Task: estimate the MACE-MPA-0 (machine-learned potential) result for Ba2HfSi2O8 (No. 100).
Answer: lowest optical phonon at the zone centre (negative if imaginary) 29.65 cm⁻¹

Task: estimate the HSE06@PBE result for common salt.
Answer: calculated smallest direct gap 6.472 eV
As measured, it has a band gap of 8.6 eV (NaCl structure).

Q: What does DFT (PBE) give for NaAgIBr (No. 160) (remark: doubtful)?
A: The hole mass (harmonic mean over directions) is 0.903 m_e.

Q: What does rev-vdW-DF2 give for CTe3O (No. 8)?
A: The formation energy is 0.42 eV/atom.

Task: estimate the r2SCAN meta-GGA result for TaNbW5Mo (No. 160) (-1.6% isotropic strain within the (0001) plane) (remark: doubtful).
Answer: density of states within about 0.2 eV of the Fermi level 0.367 states/eV per atom

Q: What does GW (G0W0@PBE) give for zinc-blende boron monophosphide?
A: The calculated smallest direct gap is 4.285 eV.
In the lab, BP (F-43m) shows a smallest direct gap of 4.25 eV (film, photo- and electroreflectance).

Q: What does PBE+D3(BJ) give for TiZrS4 (No. 164) (+2.4% biaxial (0001) strain at constant perpendicular cell length)?
A: The energy relative to the unstrained cell is 10.17 meV/atom and the mean in-plane stress, positive in tension is 3.706 GPa.

Task: estimate the DFT (PBEsol) result for Al4SeS3 (Pm).
Answer: calculated band gap 1.66 eV

Task: estimate the DFT (PBEsol) result for Al2PAs (No. 160) (+1.5% [0001] uniaxial strain).
Answer: static dielectric constant 11.1

Q: What does PBE+D4 give for MgZnO2 (No. 115) (-1% isotropic strain within the (001) plane)?
A: The energy relative to the unstrained cell is 0.689 meV/atom and the mean in-plane stress, positive in tension is -0.921 GPa.

Q: What does PET-OMat-S (machine-learned potential) give for Ti2Ag (No. 139) (+1.5% [110] uniaxial strain) (remark: without LO-TO splitting)?
A: The highest zone-center phonon is 284 cm-1.

Task: estimate the PW91 result for Mn6ZnGeC2 (No. 123) (under +4.5% shear between [100] and [001]).
Answer: density of states within about 0.2 eV of the Fermi level 0.742 states/eV per atom, spin polarisation near the Fermi level -42.72 % and largest spin moment on one atom 2.344 μB

Q: What does PET-MAD-S 1.6+D3(BJ) (machine-learned potential) give for Mg2CdZn2Te5 (No. 44) (+1.5% biaxial (010) strain at constant perpendicular cell length)?
A: The energy relative to the unstrained cell is 4.137 meV/atom and the mean in-plane stress, positive in tension is 1.378 GPa.

Task: estimate the DFT (PBEsol) result for Cd2STe (P3m1) (+0.75% biaxial strain in the (0001) plane).
Answer: lattice constant a 4.370 Å, lattice constant c 7.079 Å, density 5.453 g/cm³, mean distance to the nearest neighbour 2.598 Å, shortest distance from Cd to its first shell of neighbours 2.517 Å and longest distance from Cd to its first shell of neighbours 2.806 Å

Task: estimate the DFT-LDA result for scandium(III) fluoride (No. 221).
Answer: volume 15.7 Å³/atom
When it is measured, the volume is 16.15 Å³/atom (300 K, diffraction).

Task: estimate the r2SCAN meta-GGA result for Ga4AlAsPSb3 (No. 8).
Answer: volume 25.7 Å³/atom

Task: estimate the PET-OMat-S (machine-learned potential) result for Co4HfAl3 (Im-3m).
Answer: formation energy -0.53 eV/atom

Task: estimate the DFT (PBEsol) result for SrZrO2Te (P4/mmm).
Answer: density 5.391 g/cm³, mean distance to the nearest neighbour 2.453 Å, lattice constant a 4.248 Å, lattice constant c 5.777 Å and mean distance from the Te site to its 2 nearest neighbours 2.889 Å

Q: What does DFT (PBE) give for FeB-type YNi (under +3.38% shear between [010] and [001])?
A: The calculated band gap is 0.00 eV.

Task: estimate the DFT (PBE) result for Ru2Ir2Cu3Al7 (No. 99).
Answer: volume 13.5 Å³/atom

Q: What does TPSS give for a sheet of As4S3Se3 (on the lattice of Sb4S3Se3) (remark: doubtful)?
A: The ionization potential is 5.74 eV.

Q: What does DFT (PBE) give for ScCu2 (No. 139) (remark: without LO-TO splitting)?
A: The highest zone-center phonon is 252 cm-1.

Task: estimate the DFT (PBEsol) result for Ba2ZrTiO6 (No. 123) (+2% biaxial (110) strain at constant perpendicular cell length).
Answer: electron effective mass 0.63 m_e

Q: What does PBE0@PBE give for InGa5P6 (Cm) (+1.5% biaxial strain in the (001) plane)?
A: The calculated smallest direct gap is 2.401 eV.

Task: estimate the DFT (PBE) result for a two-dimensional (2D) nanosheet of SnReS4.
Answer: mean distance to the nearest neighbour 2.436 Å, height between the outermost atoms 3.151 Å, lattice constant a 3.320 Å, lattice constant b 6.286 Å and mean distance from the Re site to its 6 nearest neighbours 2.404 Å

Q: What does r²SCAN+rVV10 give for Ga4S3Te3 (C2/m)?
A: The density is 5.239 g/cm³, the mean distance to the nearest neighbour is 2.473 Å, the lattice constant a is 19.67 Å, the lattice constant b is 3.646 Å, the lattice constant c is 6.763 Å and the β of the conventional cell is 97.81 °.

Q: What does DFT (PBEsol) give for Sr2InNbN4 (C2/m) (remark: doubtful: it includes the strain energy of another functional's geometry)?
A: The formation energy is -0.69 eV/atom.

Q: What does DFT (PBEsol) give for Cr3Fe3Sn2 (P-6m2)?
A: The density is 8.592 g/cm³, the mean distance to the nearest neighbour is 2.443 Å, the lattice constant a is 5.405 Å, the lattice constant c is 4.285 Å and the mean distance from the Cr site to its 12 nearest neighbours is 2.666 Å.

Task: estimate the PBE+D3(BJ) result for BiSbSe3 (No. 8).
Answer: volume 26.8 Å³/atom

Q: What does rev-vdW-DF2 give for CuPt-ordered InAlP2 (+0.75% [11-20] uniaxial strain)?
A: The energy relative to the unstrained cell is 0.404 meV/atom and the uniaxial stress, positive in tension is 0.737 GPa.

Q: What does rev-vdW-DF2 give for 1T-stannic selenide (No. 164) (remark: without LO-TO splitting)?
A: The highest zone-center phonon is 229 cm-1.

Q: What does PBE+D4 give for 2H-gallium monoarsenide?
A: The longitudinal speed of sound in a polycrystal is 4.884 km/s, the transverse speed of sound in a polycrystal is 2.825 km/s and the elastic Debye temperature is 329.7 K.
Experiment gives GaAs (F-43m) a longitudinal speed of sound of 5150 m/s and a transverse speed of sound of 3.35 km/s (300 K). Experiment gives GaAs (cubic, F-43m) a Debye temperature of 344 K.